At the optB88-vdW level, neutral hydrogen in an interstitial position (H_i) in monoclinic PdPtSe4 (P2/m, no. 10) (24-atom supercell) shows an electronic DOS in a window of about ±0.4 eV centered on the Fermi energy of 0.381 states/eV per atom.
According to SevenNet-0 (machine-learned potential), an antimony-for-germanium substitution (Sb_Ge) in cubic Si7Ge (P-43m, no. 215) (1 in every 4 substituted) has a substitutional energy of 0.37 eV.
According to r2SCAN+D3(BJ)-ATM, 1T-hafnium disulfide (P-3m1, no. 164) has a volume per atom of 22.6 Å3/atom.
According to MACE-MPA-0 (machine-learned potential), triclinic ScLuGeSiO7 (P1, no. 1) has a transverse wave speed c_T in a polycrystalline solid of 3.411 km s⁻¹ and a Debye temperature from elastic wave velocities of 486.9 K.
According to PBE, orthorhombic Ti3ZrO8 (C222, no. 21) (remark: doubtful) has a direction-averaged hole mass m_h (harmonic mean) of 2.585 m₀.
According to PBEsol, the (10-10) surface of wurtzite CuCl (P63mc) (13.3 Å film) has an E_vac − E_CBM of 4.31 eV.
At the AM05 level, a (001) surface slab of Al2Cu2Pt (thickness ≈ 13 Å, indexed as {110} in the underlying tetragonal cell) shows an electronic DOS in a window of about ±0.2 eV centered on the Fermi energy of 0.286 states/eV per atom.
According to PBE, a (0001) film of Ge3N4 (about 8 Å thick, with P for the outermost N) has a calculated minimum direct energy gap of 0.958 eV.
Experiment gives BN (F-43m) a volume of 5.91 Å³/atom (diffraction). According to LDA, BN (F-43m) has a volume per atom of 5.8 Å3/atom.
At the PET-OMat-S (machine-learned potential) level, tetragonal AlGaSc2N4 (I-4, no. 82) shows an E_f of -1.26 eV atom⁻¹.
At the MACE-MPA-0 (machine-learned potential) level, FePtPd2Ni2 (C2) shows a bulk modulus of 190 GPa.
According to r2SCAN, the (11-20) trigonal B2NP surface (P3m1, no. 156) (t_film = 10.1 Å) has an E_vac − E_CBM of 3.96 eV.